First-principles data

| crystal | space group | theory | elastic stiffness coefficient c<sub>33</sub> [GPa] | elastic stiffness coefficient c<sub>44</sub> [GPa] | elastic stiffness coefficient c<sub>66</sub> [GPa] | expt. |
|---|---|---|---|---|---|---|
| CaTiSiO5 | C2/c | vdW-DF2 | 232 | 53.1 | 66.6 | - |
| matlockite-type SrClF | P4/nmm | AM05 | 66.9 | 25.5 | 27.3 | C33 76.8 GPa (ultrasonic and Brillouin scattering), C44 28.7 GPa (ultrasonic and Brillouin scattering), C66 31.5 GPa (ultrasonic and Brillouin scattering) |
| potassium | Im-3m, No. 229 | HSE | 4.0 | 2.7 | 2.7 | C44 1.88 GPa (cubic, single crystal, 295 K) |
| AlB2-type zirconium diboride | P6/mmm, No. 191 | BEEF-vdW | 431 | 255 | 254 | C33 436 GPa (hexagonal), C44 247.5 GPa (single crystal, 300 K), C66 255.4 GPa (single crystal, 300 K, rectangular parallelepiped resonance) |
| Cs2AgBiBr6 | Fm-3m | PBE+D3 | 41.8 | 7.3 | 7.3 | C44 8.56 GPa (single crystal, inelastic X-ray scattering) |
| hexagonal lanthana | - | BLYP | 128 | 49.4 | 37.6 | - |
| bismuth zinc oxyborate | Pba2, No. 32 | r²SCAN+D3 | 186 | 60.9 | 48.9 | - |
| lanthanum zirconate pyrochlore | - | r²SCAN+rVV10 | 286 | 94.9 | 94.9 | - |
| cubic Laves phase ZrFe<sub>2</sub> | - | HSE06+D3 | 240 | 81.3 | 81.3 | - |
| K2NiF4-type distrontium ruthenate | - | GGA-PBEsol | 257 | 64.3 | 59.5 | C33 257.2 GPa (tetragonal layered perovskite, single crystal, 4 K, resonant ultrasound spectroscopy), C44 69.5 GPa (tetragonal layered perovskite, single crystal, 4 K, resonant ultrasound spectroscopy), C66 65.5 GPa (tetragonal layered perovskite, single crystal, 4 K, resonant ultrasound spectroscopy) |
| CuSiO3·H2O | R-3 | r²SCAN+U | 177 | 44.0 | 42.8 | - |
| 1T-titanium diselenide | P-3m1, No. 164 | r²SCAN | 21.5 | 7.4 | 43.5 | C33 39 GPa, C44 14.3 GPa, C66 39 GPa (trigonal, single crystal, inelastic neutron scattering) |
| zinc selenide | - | r²SCAN0 | 93.0 | 42.4 | 42.4 | C44 44.1 GPa (298 K) |
| quicklime | - | vdW-DF3-opt2 | 231 | 77.3 | 77.3 | C44 83 GPa |
| rutile-type iron(II) fluoride | - | r²SCAN0 | 189 | 37.4 | 87.2 | C33 184 GPa (1.5 K) |
| powellite (calcium molybdate) | - | PBE+D3 | 121 | 34.1 | 42.4 | C33 126.5 GPa (tetragonal, single crystal, 298 K), C44 36.9 GPa (tetragonal 4/m, single crystal), C66 45.8 GPa (powellite, single crystal, 298 K) |
| iron oxychloride | Pmmn, No. 59 | HSEsol | 5.9 | 2.2 | 58.2 | - |
| LaPO4 | P21/c | r²SCAN0 | 194 | 49.9 | 50.0 | - |
| rock-salt CaTe | Fm-3m | vdW-DF3-opt2 | 95.0 | 19.3 | 19.3 | - |
| half-Heusler ZrCoSb | - | r²SCAN0 | 326 | 81.2 | 81.2 | - |
| delta′-LiAl3 | Pm-3m | RPBE | 126 | 37.7 | 37.7 | - |
| holmium orthovanadate | I4<sub>1</sub>/amd, No. 141 | revTPSS | 315 | 46.4 | 17.2 | C33 310.5 GPa, C44 48.5 GPa, C66 16.07 GPa |
| B1 tantalum carbide | - | optB88-vdW | 724 | 175 | 175 | C44 153 GPa (B1, single crystal, ultrasonics) |
| MgCu2-type lanthanum dialuminide | - | HSEsol | 157 | 44.3 | 44.3 | - |